Calculated properties

Calculations on Ca2 Ga1 O6 Pt1 (space group R-3, No. 148) (external pressure of 4 GPa) with MACE-MPA-0 (machine-learned potential) yield a volume of 11.5 Å³ per atom.
Calculations on InH3 (space group Immm) with DFT (LDA) yield a formation energy of 0.29 eV per atom.
With ωB97X, we obtain for As1 In1 O4 (space group Cmmm, No. 65) a calculated band gap of 6.88 eV.
Calculations on Al3 O6 Y1 (space group R3, No. 146) (+2.25% [0001] uniaxial strain) with HISS yield a volume of 9.6 Å³ per atom.
With DFT (LDA), we obtain for fluorite-type PtIn2 a density of states within about 0.2 eV of the Fermi level of 0.387 states/eV per atom and a mean Fermi velocity of 11.16 10⁵ m/s.
With DFT-r2SCAN, we obtain for ordered Mg0.75Hg0.25S (space group P-43m, No. 215) (-2.25% [001] uniaxial strain) an energy relative to the unstrained cell of 1.087 meV/atom and a uniaxial stress, positive in tension of -0.626 GPa.
With DFT-r2SCAN, we obtain for Al1 In1 O3 (space group R3c, No. 161) a formation energy of -2.52 eV per atom.
With r2SCAN+D3(BJ), we obtain for AlGaSnI6 (space group R3) (-0.5% uniaxial strain along [1-100]) a lattice constant a of 7.364 Å, a lattice constant c of 23.43 Å, a density of 4.409 g/cm³, a mean distance to the nearest neighbour of 2.627 Å, a shortest distance from I to its first shell of neighbours of 2.558 Å and a longest distance from I to its first shell of neighbours of 2.663 Å.
Calculations on Na4ZnAs2 (space group R-3m) with DFT-PBEsol yield a lowest optical phonon at the zone centre (negative if imaginary) of 34.71 cm⁻¹.
Calculations on Pd1 Te1 (space group R3m, No. 160) with DFT-HSE06 (remark: without LO-TO splitting) yield a highest zone-center phonon of 193 cm⁻¹.
Calculations on Bi1 O5 Ta1 (space group C2/c, No. 15) with PET-OMat-S (machine-learned potential) yield a volume of 17.9 Å³ per atom.
Calculations on baddeleyite-type NbNO (space group P21/c, No. 14) with B1WC yield a calculated band gap of 2.78 eV. Experiment gives NbNO (P21/c) a band gap of 2.1 eV (film).